At the DFT (r2SCAN) level, tetragonal Mg3CrAu12 in P4/mmm, No. 123 shows a volume of 17.2 Å³/atom.

At the r²SCAN+rVV10 level, orthorhombic Sr6AsS4 in Cmcm, No. 63 shows a volume of 29.4 Å³/atom.

According to DFT (r2SCAN), rhombohedral Zr2Al4C5 in R-3m, No. 166 has a volume of 12.0 Å³/atom. In the lab, Zr2Al4C5 (R3m) shows a volume of 11.86 Å³/atom (diffraction).

According to DFT (r2SCAN), orthorhombic SrCu2Zn5 in Immm, No. 71 has a volume of 17.3 Å³/atom.

At the r²SCAN+U+rVV10 level, monoclinic C2H9MnNO7P2 in Cc, No. 9 shows a volume of 8.6 Å³/atom. Experimentally, C2H9MnNO7P2 (Cc) has a volume of 8.79 Å³/atom (diffraction).

According to DFT (r2SCAN), tetragonal Au2Zn in I4/mmm, No. 139 has a volume of 16.2 Å³/atom.

At the DFT (r2SCAN) level, tetragonal Mg8In5Sn in I-4, No. 82 shows a volume of 24.0 Å³/atom.

According to DFT (r2SCAN), hexagonal Li3La3InSi2 in P-62m, No. 189 has a volume of 25.0 Å³/atom.

At the DFT (r2SCAN) level, rhombohedral EuAg4Sb2 in R-3m, No. 166 shows a volume of 22.8 Å³/atom. In the lab, it shows a volume of 22.72 Å³/atom (295 K, diffraction).

According to DFT (r2SCAN), Sc4HfCo5 in P4/mmm has a volume of 15.6 Å³/atom.

According to DFT (r2SCAN), orthorhombic Pd5In2 in Pnma, No. 62 has a volume of 16.2 Å³/atom.

At the DFT (r2SCAN) level, Ca3Pd7Al2 in R-3m shows a volume of 18.4 Å³/atom.

At the DFT (r2SCAN) level, monoclinic K3NaZn2Sn2 in Pm, No. 6 shows a volume of 33.3 Å³/atom.

At the DFT (r2SCAN) level, KPuO2 in R-3m shows a volume of 17.4 Å³/atom.

At the DFT (r2SCAN) level, Ca4ZnAl in P4/mmm shows a volume of 30.8 Å³/atom.

At the DFT (r2SCAN) level, orthorhombic SrCu6Sn6 in Immm, No. 71 shows a volume of 18.9 Å³/atom.

According to DFT (r2SCAN), tetragonal Pr3Cu2CmO8 in P4mm, No. 99 has a volume of 13.8 Å³/atom.

According to DFT (r2SCAN), tetragonal HfMn2Ga4 in I4/mmm, No. 139 has a volume of 15.3 Å³/atom.

According to DFT (r2SCAN), tetragonal Sr2Cu3AuAl4 in P-4m2, No. 115 has a volume of 19.7 Å³/atom.

At the DFT (r2SCAN) level, Mg4Ag2Zn3 in P-3m1 shows a volume of 17.4 Å³/atom.

According to r²SCAN+rVV10, BaPb2O2S in P21/m has a volume of 23.9 Å³/atom.

According to r²SCAN+U, trigonal Mn2AlO6 in P-31m, No. 162 has a volume of 9.1 Å³/atom.

At the r²SCAN+rVV10 level, triclinic C8H20N6NiS2 in P-1, No. 2 shows a volume of 8.7 Å³/atom. Measurements on it find a volume of 9.28 Å³/atom (180 K, diffraction).

According to DFT (r2SCAN), monoclinic Ag4Au2In in C2/m, No. 12 has a volume of 19.4 Å³/atom.

At the DFT (r2SCAN) level, Rb2RhF8 in C2/m shows a volume of 20.1 Å³/atom.

At the DFT (r2SCAN) level, monoclinic NiPt8Ga2 in C2/m, No. 12 shows a volume of 14.8 Å³/atom.

At the DFT (r2SCAN) level, tetragonal Ca2Pd7ZnP3 in I-4m2, No. 119 shows a volume of 16.7 Å³/atom.

At the DFT (r2SCAN) level, tetragonal CaEuH2Br2 in P4mm, No. 99 shows a volume of 20.4 Å³/atom.

At the r²SCAN+U level, rhombohedral NiMnCr2O6 in R3, No. 146 shows a volume of 9.6 Å³/atom.

At the DFT (r2SCAN) level, tetragonal MgAl4 in I4/m, No. 87 shows a volume of 17.1 Å³/atom.

According to r²SCAN+rVV10, Sr2SnI6 in C2/m has a volume of 44.0 Å³/atom.

According to r²SCAN+rVV10, monoclinic Pt2GeBi3 in Pm, No. 6 has a volume of 24.2 Å³/atom.